Compound & Symmetry & Case & Theory & Remark & Result & experiment \\
\hline
Ti4RuRh & P4/mmm & - & AM05+SOC & - & density of states within about 0.2 eV of the Fermi level 0.795 states/eV per atom & - \\
ZrTi2V6 & C2/m & under an applied pressure of 5 GPa & DFT (PBEsol) & - & lattice constant a 9.239 Å; lattice constant b 4.314 Å; lattice constant c 6.628 Å; density 6.412 g/cm³; mean distance to the nearest neighbour 2.511 Å; shortest distance from Ti to its first shell of neighbours 2.527 Å & - \\
Pd7Pb & Fm-3m & under an applied pressure of 2 GPa & CHGNet 0.3.0 (machine-learned potential) & - & volume 16.1 Å³/atom & - \\
YOI & R-3m & - & DFT (LDA) & - & hole mass (harmonic mean over directions) 0.688 m_e & - \\
Pb2HfS4 & Pbam & - & hybrid DFT (HSE06) & - & calculated smallest direct gap 2.093 eV & - \\
Rb2MgIBr3 & Immm & under an applied pressure of 4.5 GPa & DFT (r2SCAN) & - & volume 31.8 Å³/atom & - \\
Hf3Nb3Ru4Ir2 & P4/mmm & - & r²SCAN-L & doubtful: it includes the strain energy of another functional's geometry & energy of formation -0.52 eV/atom & - \\
TeO2F2 & P4/mmm & - & PBEsol+D3(BJ) & - & calculated band gap 0.15 eV & - \\
Co2AgAl4 & R-3m & no spin & DFT (PBEsol) & - & calculated band gap 0.00 eV & - \\
V3Cr4Si & Pmmm & - & MACE-MPA-0 (machine-learned potential) & - & energy of formation -0.16 eV/atom & - \\
CsBe4As3 & P4/mmm & - & DFT (PBEsol) & - & bulk modulus 49 GPa & - \\
Ni3Te4 & R-3m & cell parameters taken from Ni3Se4 & rev-vdW-DF2 & - & density of states within about 0.2 eV of the Fermi level 0.466 states/eV per atom & - \\
WNi4 & I4/m & +1.5% biaxial strain in the (110) plane & AM05 & - & density of states within about 0.2 eV of the Fermi level 0.965 states/eV per atom & - \\
Ag3SbTe4 & C2/m & - & r²SCAN-L & - & density of states within about 0.2 eV of the Fermi level 0.434 states/eV per atom & - \\
MgS & P3m1 & - & DFT (PBEsol) & - & hole mass (harmonic mean over directions) 0.840 m_e & - \\
Pt2CuAl & P2/m & uniaxial [001] strain of +2% & EAM (force field) & doubtful: it relaxed to a cell whose proportions differ from the given one's by over 8% & energy relative to the unstrained cell 3.053 meV/atom; uniaxial stress, positive in tension 3.486 GPa & - \\
FeCoPd4Cu10 & C2/m & on the lattice of FeCoPd4Ni10 & HSE12s & - & calculated band gap 0.00 eV & - \\
MoRuSi & P-6m2 & - & hybrid DFT (HSE06) & - & volume 13.7 Å³/atom & - \\
Ti2ScN & R-3m & - & MACE-MPA-0 (machine-learned potential) & - & elastic constant C44 18.90 GPa; Poisson's ratio (Hill average) 0.325; longitudinal speed of sound in a polycrystal 6.673 km/s; transverse speed of sound in a polycrystal 3.397 km/s; elastic Debye temperature 459.4 K & - \\
ordered Al0.625Ga0.375N & C222 & uniaxial [100] strain of -1.5% & DFT (r2SCAN) & - & volume 8.6 Å³/atom & - \\
MgHg4STe4 & Imm2 & - & hybrid DFT (HSE06) & - & calculated smallest direct gap 0.296 eV & - \\
K2Fe2AlGaH12 & C2 & biaxial ε∥ = +1.5%, (001) plane & DFT (r2SCAN) & - & volume 10.6 Å³/atom & - \\
LaRu2FeO6 & R3 & ε_biax = +2.4% in the (0001) plane, all other strains zero & DFT (r2SCAN) & - & net moment 0.70 μB/atom & - \\
Al8C2S7O & Cm & biaxial ε∥ = +0.75%, (010) plane & hybrid DFT (HSE06) & - & calculated smallest direct gap 3.124 eV; energy relative to the unstrained cell 0.635 meV/atom; mean in-plane stress, positive in tension 0.821 GPa & - \\
SnPt2SSe5 & P3m1 & - & DFT (r2SCAN) & - & calculated band gap 0.30 eV & - \\
In2BSbAs2 & Imm2 & uniaxial [100] strain of +1% & DFT (r2SCAN) & - & lattice constant a 4.079 Å; lattice constant b 4.068 Å; lattice constant c 18.15 Å; density 5.646 g/cm³; mean distance to the nearest neighbour 2.466 Å; shortest distance from As to its first shell of neighbours 2.316 Å & - \\
AsS2 & P4_2nm & - & r²SCAN+D3(BJ) & - & density 2.711 g/cm³; mean distance to the nearest neighbour 2.138 Å; lattice constant a 13.96 Å; lattice constant c 3.497 Å; mean distance from the As site to its 2 nearest neighbours 2.229 Å & - \\
Mg2AgBr5 & Cmcm & - & DFT (LDA) & - & mean electron mass 0.26 m_e & - \\
ordered Ga0.2Al0.8P & I-4m2 & cell parameters taken from GaAl4As5 & DFT (r2SCAN) & - & elastic constant C13 30.08 GPa; elastic constant C33 102.7 GPa; elastic constant C44 58.80 GPa; Poisson's ratio (Hill average) 0.156; longitudinal speed of sound in a polycrystal 7.029 km/s; transverse speed of sound in a polycrystal 4.487 km/s & - \\
VTaSiC3 & P3m1 & - & DFT (LDA) & - & density of states within about 0.2 eV of the Fermi level 0.485 states/eV per atom & - \\
MgV2O4 & I4_1/amd & under an applied pressure of 5 GPa & SCAN & - & largest spin moment on one atom 1.742 μB & MgV2O4 (I41/amd) at ambient pressure: ordered moment 0.7 μB (for V, neutron diffraction) \\
BaCuMnSe3 & P2_1/m & - & vdW-DF & doubtful: it includes the strain energy of another functional's geometry & energy of formation -0.92 eV/atom & - \\